r2SCAN gives ScAl2Si in I4/mmm a mean atomic volume of 16.6 Å^3/atom.
SevenNet-l3i5+D3(BJ) (machine-learned potential) gives ClISe in #1 a lowest q = 0 optical phonon frequency ν_opt (minus sign if imaginary) of 31.29 1/cm.
r2SCAN predicts that CaIn2Mg2N4 in #8 (remark: doubtful) has a mean electronic dielectric constant ε∞ of 6.781 and a polarization-averaged long-wavelength refractive index of 2.604.
r2SCAN gives C2Hf4PZn in #187 a mean atomic volume of 15.8 Å^3/atom.
HSE12s predicts that Ni2Si2Zr in #139 (-0.75% biaxial strain in the (110) plane) has a theoretical electronic band gap of 0.00 eV.
LDA gives BaSnSr in #216 a ν_VRH of 0.303, a polycrystalline P-wave velocity of 3.088 km/s, a vt (polycrystal) of 1.643 km/s, an elastic Debye temperature θD of 156.0 K and a hole effective mass mh* harmonically averaged over directions of 0.472 m_e.
PBEsol gives La2SiZn in #225 an intrinsic resistivity at 300 K of 46.2 μΩ cm.
r2SCAN predicts that Ag3K3Sb2 in #166 (remark: doubtful) has a hole effective mass mh* harmonically averaged over directions of 0.661 m_e.
PBEsol predicts that N4Nb3O4Ta in #8 has a mean electronic dielectric constant ε∞ of 8.684 and a polarization-averaged long-wavelength refractive index of 2.947.
r2SCAN gives SbSc2Te in #166 a density of states N(E) averaged over approximately EF ± 0.2 eV of 0.526 states/eV per atom, a ⟨vF⟩ of 4.804 10⁵ m/s, a ħω_p (directional average) of 4.059 eV, an intraband plasma frequency ωp (E ∥ ab) of 4.196 eV, an intraband plasma frequency ωp (E ∥ c) of 3.771 eV and a mean ρ0 × λ over crystal directions of 17.07 10⁻¹⁶ Ω m².
vdW-DF3-opt1 gives CuLaS3Sn in #11 (+1% biaxial strain in the (001) plane) a theoretical smallest valence-to-conduction band gap at the same k-point of 1.578 eV.
rVV10 gives AlBrHgS in #156 an electron effective mass m* of 0.25 m_e.
Experimentally, unstrained MoTe2 (hexagonal, P63/mmc) has a density of 7.7 g/cm³ (298 K). r²SCAN+rVV10 predicts that MoTe2 in P-6m2 (+2% biaxial strain in the (0001) plane) has a lattice parameter a of 3.612 Å, a c-axis lattice parameter of 7.781 Å, a D_calc of 6.633 g/cc, an average nearest-neighbor distance ⟨dNN⟩ of 2.737 Å, a minimum first-shell distance around Mo of 2.737 Å and a maximum first-shell bond length around molybdenum of 2.737 Å.
Experiment gives MgS (rock salt, Fm-3m) a static permittivity of 11. PBEsol gives MgS in #186 a static dielectric constant κ of 6.7.
r²SCAN+D3(BJ)-ATM+SOC gives BaRb2S4Th in #10 a mean atomic volume of 31.8 Å^3/atom.
HSE06 gives Ge5S2Se2Te in #160 a formation enthalpy of -0.13 eV atom⁻¹.
Experimentally, unstrained CdO (Fm-3m) has a volume of 12.94 Å³/atom (diffraction). HSE06 predicts that CdO in R3m (+2% uniaxial strain along [0001]) has a mean atomic volume of 16.4 Å^3/atom.
vdW-DF3-opt2 gives CaSn2S3 in I4/mmm a mean atomic volume of 23.9 Å^3/atom.
optB88-vdW gives CGe7 in #25 (remark: doubtful: it includes the strain energy of another functional's geometry) a formation enthalpy of 0.29 eV atom⁻¹.
PET-MAD-S 1.6+D3(BJ) (machine-learned potential) predicts that Br3ClRb4 in #221 (-1.2% uniaxial strain along [110]) has an E(ε) − E(0) of 0.258 meV atom⁻¹ and a σ_uniaxial (tensile > 0) of -0.175 GPa.
HSE06 predicts that CoSb2-type IrN2 (-0.75% uniaxial strain along [100]) (remark: without LO-TO splitting) has an ω_max(Γ) of 983 1/cm.
r2SCAN predicts that Be2Li3NaS4 in #8 has a mean electronic dielectric constant ε∞ of 4.136 and a polarization-averaged long-wavelength refractive index of 2.034.
r²SCAN+SOC gives PbSc in #63 a density of states N(E) averaged over approximately EF ± 0.2 eV of 0.570 states/eV per atom and a ⟨vF⟩ of 4.326 10⁵ m/s.
PBEsol predicts that alpha-O5V2 (-0.5% biaxial strain in the (001) plane) has an E(ε) − E(0) of 0.492 meV atom⁻¹ and a direction-averaged in-plane stress σip (positive for tension) of -1.232 GPa.